First-principles data

At the DFT-LDA level, Cd5Se2Te3 [R3m] shows a formation energy of -0.42 eV per atom.
According to HSE06 hybrid DFT, Ba2Sb2O5 [P21/c] has a formation energy of -2.05 eV per atom.
At the HSE06 hybrid DFT level, TiNb2Ru3 [P4/mmm] shows a formation energy of -0.55 eV per atom.
According to r2SCAN+D3(BJ), AgGaP2Se4S2 [C2] has a formation energy of -0.34 eV per atom.
At the MACE-MPA-0 (machine-learned potential) level, lanthanum zirconium palladium antimonide (LaZrPd2Sb2) [P-3m1] shows a formation energy of -0.95 eV per atom.
At the SevenNet-0 (machine-learned potential) level, ZnB2GeO6 [R-3] shows a formation energy of -2.00 eV per atom.
According to HSE06 hybrid DFT, ScNiSn [P63mc] (remark: doubtful: it includes the strain energy of another functional's geometry) has a formation energy of -0.67 eV per atom.
At the SCAN+rVV10 level, YPdAl2 [Cmcm] (remark: doubtful: it includes the strain energy of another functional's geometry) shows a formation energy of -0.95 eV per atom.
According to BEEF-vdW, Fr3LuF6 [I4/m] has a formation energy of -3.40 eV per atom.
At the r2SCAN+rVV10 level, Ge2SSe3 [P-3m1] shows a formation energy of -0.21 eV per atom.
Measurements on NbB2 (P6/mmm) find a formation enthalpy of -255.9 kJ/mol (298 K, fluorine bomb calorimetry). At the DFT-LDA level, niobium diboride [P63/mmc] shows a formation energy of -0.70 eV per atom.
According to MACE-MPA-0 (machine-learned potential), SrTa2S4O2 [C2] has a formation energy of -1.83 eV per atom.